CSe2 [P42/mnm], at 2 GPa by optB86b-vdW (remark: doubtful) → direction-averaged hole mass m_h (harmonic mean) 0.636 mₑ
Sr2SiO4 [I4/mmm] by HSE06 → calculated direct band gap 6.261 eV
CuAuSn [I4/mmm, tetragonal], +3% biaxial strain in the (001) plane by r2SCAN+SOC → atomic volume 18.5 Å^3/atom
Na2ZnBr4 [Cmmm, orthorhombic] by r2SCAN → atomic volume 27.9 Å^3/atom; vs experiment: Na2ZnBr4 (Pnma): volume 29.81 Å³/atom (diffraction)
Mn8Co10NiPd [I4/mmm] by PBEsol → atomic volume 11.2 Å^3/atom
CdZn7S5Se3 [P3m1, trigonal] by HLE16 → calculated direct band gap 2.685 eV
Pb4CdS2Te3 [Cm], at 2 GPa by PBEsol (remark: doubtful: the gap is so narrow that the bands may be inverted) → direction-averaged hole mass m_h (harmonic mean) 0.176 mₑ
A15 Mo3Al [Pm-3n], +0.75% biaxial strain in the (111) plane by EAM (force field) → ΔE vs. the undeformed cell 1.926 meV/atom, average in-plane stress (σ_xx + σ_yy)/2 (tensile > 0) 2.496 GPa